GaAl2N3 (P4/nmm)
functional: DFT-HSE06
computed E_gap: 3.77 eV
measured: GaAl2N3 (alloy, P63mc): band gap 4.87 eV (film, optical transmittance and reflectance)

IrNiSn4 (#166)
functional: DFT-r2SCAN
formation enthalpy: -0.21 eV atom⁻¹